Simulation summary

| compound | symmetry | system | method | result | observed |
|---|---|---|---|---|---|
| MgZn3O4 | Amm2 | - | DFT-PBEsol | calculated smallest direct gap 1.226 eV | MgZn3O4 (alloy, P63mc): band gap 3.83 eV (film, optical absorption) |
| m-ZrO2 | - | neutral V_Zr, simulation box of 24 atoms | DFT-PBE | mean outward shift of the defect site's first shell of neighbours 0.185 Å; largest shift of a host atom 0.360 Å | - |